At the DFT-LDA level, CoNi3Si4 (R3) (+1% isotropic strain within the (0001) plane) shows a DOS within ~0.2 eV of EF of 0.328 states/eV per atom.
At the GGA-PBEsol level, ordered Cd0.4Zn0.6S0.6Se0.4 (R3m) (in the Mg2Zn3S3Se2 lattice) shows a mean nearest-neighbour distance of 2.373 Å and a ⟨d⟩ from the Cd site to its 4 NNs of 2.523 Å.
At the r²SCAN level, ordered CdSe0.75Te0.25 (P3m1) (under uniaxial strain of -1.5% in the [0001] direction) shows a strain energy of 1.187 meV/atom and an applied uniaxial stress (σ > 0 for tension) of -0.823 GPa.
According to GGA-PBEsol, AgAu3O2 (R-3m) (remark: doubtful) has a unit-cell parameter c of 9.935 Å.
According to PBE0, YScInN3 (P3m1) (+3% shear strain between [11-20] and [1-100]) has a computed lowest direct bandgap of 3.839 eV.
According to PBE+D3, LaZn2 (Imma) has a formation enthalpy of -0.3 eV/atom. Measurements on LaZn2 (Imma) find a formation enthalpy of -101 kJ/mol (give or take 0.061, at 298 K, by solution calorimetry in tin).
At the r²SCAN level, Y3Sc2AlN6 (P2/m) shows a lattice parameter along the a axis of 5.767 Å, a cell parameter along the b axis of 3.287 Å, a unit-cell parameter c of 8.119 Å, a theoretical density of 5.046 g/cm3, a mean nearest-neighbour distance of 2.254 Å and a conventional-cell β of 90.73 deg.
According to WC, ordered PbSe0.5Te0.5 (R-3m) has a computed bandgap energy of 0.4 eV. In the lab, PbSe0.5Te0.5 (alloy, Fm-3m) shows a band gap of 0.3 eV (300 K, optical gap).
According to GGA-PBE, ordered Ga0.8Al0.2As (I-4) has a formation enthalpy of -0.4 eV/atom.
According to r²SCAN, AlB2-type YB2 (P6/mmm) has a DOS within ~0.2 eV of EF of 0.287 states/eV per atom, an average electron speed at the Fermi level of 6.444 10⁵ m/s, a VRH shear modulus G of 157.4 GPa, a polycrystalline Young's modulus (Hill) of 359.6 GPa, an elastic stiffness coefficient c11 of 368.0 GPa and an elastic stiffness coefficient c12 of 51.91 GPa.
At the GGA-PBEsol level, Ba2ZrSnO6 (P4/mmm) (uniaxially strained by +3% along [001], zero transverse strain) shows a mean nearest-neighbour distance of 2.261 Å, a minimum first-shell coordination distance d_min of Zr of 2.083 Å and a maximum first-shell Zr–neighbour separation r_max of 2.144 Å.
At the r²SCAN level, tetragonal BaTiO3 (P4mm) (+2.4% isotropic strain within the (110) plane) (remark: doubtful) shows a hole eff. mass (directional harmonic avg.) of 1.286 m_e.
According to GGA-PBE, a sheet of ScSbTe3 (remark: doubtful) has a VBM depth below vacuum of 4.6 eV.
At the GGA-PBE level, a free-standing 2D crystal of ordered Mg0.5Cd0.5I1.25Cl0.75 (isotropic in-plane strain of +2%) shows a VBM depth below vacuum of 6.2 eV.
At the GGA-PBEsol level, monoclinic WO3 (P21/c) (remark: doubtful) shows a hole eff. mass (directional harmonic avg.) of 1.844 m_e.
According to GGA-PBE, Hf2Zr2N3 (R3m) has an atomic volume of 14 Å^3/atom.
At the PBE0 level, cubic perovskite PbSnO3 (Pm-3m) shows a computed lowest direct bandgap of 4.855 eV. Experimentally, PbSnO3 (Fd-3m) has a band gap of 2.8 eV (powder, UV-vis diffuse reflectance).
At the r²SCAN level, Ga3P2Sb (P3m1) shows a lattice parameter along the a axis of 4.013 Å, a unit-cell parameter c of 9.871 Å, a theoretical density of 4.740 g/cm3, a mean nearest-neighbour distance of 2.401 Å, a minimum first-shell coordination distance d_min of Ga of 2.348 Å and a maximum first-shell Ga–neighbour separation r_max of 2.643 Å.
According to GGA-PBEsol, ordered Ta0.4Nb0.6C (P-6m2) (in the Ta2Nb3N5 lattice) has a computed bandgap energy of 0.0 eV.
At the GGA-PBE level, KFeSe2 (C2/c) (+3% biaxial strain in the (001) plane) (remark: not the ground state) shows a net spin moment of 0.7 μ_B/atom.
At the GGA-PBE level, PbH2 (P42/mnm) (under 16 GPa) (remark: without LO-TO splitting) shows a highest optical phonon frequency at Γ of 1369 cm⁻¹.
According to r²SCAN, ordered SnS0.875Se0.125 (P2/m) has a computed bandgap energy of 0.0 eV.
At the rev-vdW-DF2 level, PbGeO2 (P4/nmm) shows a lattice parameter along the a axis of 3.804 Å, a unit-cell parameter c of 9.744 Å, a theoretical density of 7.346 g/cm3 and a mean nearest-neighbour distance of 2.178 Å.
According to PET-OMat-S (machine-learned potential), TaTi3Si4 (Pmmm) (under uniaxial strain of +1% in the [001] direction) has an atomic volume of 15 Å^3/atom.
At the GGA-PBE level, Sn4Ge7Si (P3m1) (-0.8% isotropic strain within the (0001) plane) shows a DOS within ~0.4 eV of EF of 0.135 states/eV per atom.
According to PET-OMAD-S+D3(BJ) (machine-learned potential), SnPtS4 (P2/m) (+2% isotropic strain within the (001) plane) has a strain energy of 5.068 meV/atom and a mean in-plane stress σ∥ (positive = tensile) of 2.140 GPa.
At the GGA-PBE level, TiCo6Ge3Si3 (P3m1) shows a DOS within ~0.4 eV of EF of 0.753 states/eV per atom, an electron spin polarization in an energy window around EF of -0.83 % and a highest spin magnetic moment among all atomic sites of 0.180 μB.
According to GGA-PBE, ordered SrHf0.5Zr0.5O3 (Amm2) (remark: doubtful) has a CBM effective mass of 0.59 m_e.
At the GGA-PBE level, wurtzite SiC (under uniaxial strain of -1% in the [0001] direction) shows a strain averaged over the two transverse directions of 0.087 %.
According to HSE06@PBE, Si5GeN8 (Pm) (+3% uniaxial strain along [100]) has a computed bandgap energy of 5.4 eV.
According to GGA-PBE, a sheet of Cu2Ga2SeSTe2 (remark: doubtful) has an electron work function of 4.5 eV.
At the RPBE level, LaCeRu2Sn2 (P-6m2) shows a DOS within ~0.4 eV of EF of 1.174 states/eV per atom.